Simulation summary

Task: estimate the DFT-HSE06 result for Cd2HgSeTe2 (Cm) (+3.38% shear strain between [001] and [010]).
Answer: average distance from each atom to its closest neighbor 2.723 Å, d$_{min}$(Te–first shell) 2.814 Å and maximum distance from Te to its first-shell neighbors 2.847 Å

Q: What does B3PW91 give for Ge2SSe (I41/amd)?
A: The average volume per atom is 21 Å³/atom.

Q: What does r2SCAN+D3(BJ) give for MoZrS$_{3}$Te (#156) (at 4 GPa) (remark: without LO-TO splitting)?
A: The highest-frequency Γ mode without LO–TO splitting is 453 cm^-1.

Q: What does DFT-PBEsol give for SnAgSc (#44) (on the lattice of ScAgGa)?
A: The D(E) averaged from about 0.4 eV below to about 0.4 eV above E$_{F}$ is 0.531 states/eV per atom and the frequency of the highest optical mode at Γ in the computed cell is 273.6 cm^-1.

Q: What does DFT-PBEsol give for Ti2CrFe (Fm-3m)?
A: The C$_{12}$ is 110.2 GPa, the C$_{44}$ is 55.82 GPa, the largest local magnetic moment (spin contribution) is 1.237 μB, the Poisson's ratio from the Hill-averaged bulk and shear moduli is 0.324, the isotropic aggregate V$_{P}$ is 6.453 km/s and the v$_{t}$ (polycrystal) is 3.294 km/s.

Task: estimate the r2SCAN+SOC result for AlCuBa$_{2}$ (#160).
Answer: E$_{form}$ -0.1 eV atom⁻¹

Task: estimate the DFT-PBEsol result for strontium aluminate (#62) (at 10 GPa).
Answer: average volume per atom 10 Å³/atom
Experimentally, SrAl2O4 (P21) at ambient pressure has a volume of 13.71 Å³/atom (diffraction).

Q: What does r2SCAN+SOC give for CaIrAl3 (I4mm)?
A: The D(E) averaged from about 0.2 eV below to about 0.2 eV above E$_{F}$ is 0.510 states/eV per atom.

Task: estimate the DFT-r2SCAN result for SnGeSiO$_{6}$ (#149) (-4.5% biaxial strain in the (0001) plane) (remark: without LO-TO splitting).
Answer: highest-frequency Γ mode without LO–TO splitting 846 cm^-1

Task: estimate the DFT-r2SCAN result for PbSrAs (#63) (remark: doubtful: it includes the strain energy of another functional's geometry).
Answer: E$_{form}$ -0.7 eV atom⁻¹

Q: What does DD-RSH-CAM give for RbK2TlBr4 (P2/m)?
A: The calculated band gap is 6.2 eV.

Task: estimate the DFT-PBEsol result for Cd$_{3}$Mg$_{2}$Se$_{2}$Te$_{3}$ (#44) (at 2 GPa).
Answer: calculated minimum vertical band gap 1.129 eV

Task: estimate the DFT-r2SCAN result for Hf3TiCN3 (Pm-3m) (remark: without LO-TO splitting).
Answer: highest-frequency Γ mode without LO–TO splitting 606 cm^-1

Task: estimate the rev-vdW-DF2 result for 2H-tin disulfide (#164) (+2.25% shear strain between [0001] and [11-20]).
Answer: calculated minimum vertical band gap 1.551 eV
In the lab, unstrained SnS2 (P-3m1) shows a smallest direct gap of 2.88 eV (optical measurement).

Q: What does TPSSh give for Li$_{2}$Rb$_{2}$SeTe (#99) (on the lattice of K2Li2SeTe)?
A: The calculated minimum vertical band gap is 3.439 eV.

Task: estimate the DFT-PBEsol result for VCrPt4 (Pmmm) (+3% uniaxial strain along [010]).
Answer: average volume per atom 14 Å³/atom